beryllium sulfide (BeS) (P6₃/mmc) by HSE06+D3(BJ) (remark: doubtful: it includes the strain energy of another functional's geometry) → formation energy -0.77 eV/atom; vs lab value: BeS (F-43m): formation enthalpy = -233 kJ/mol (298 K, thermochemical tables)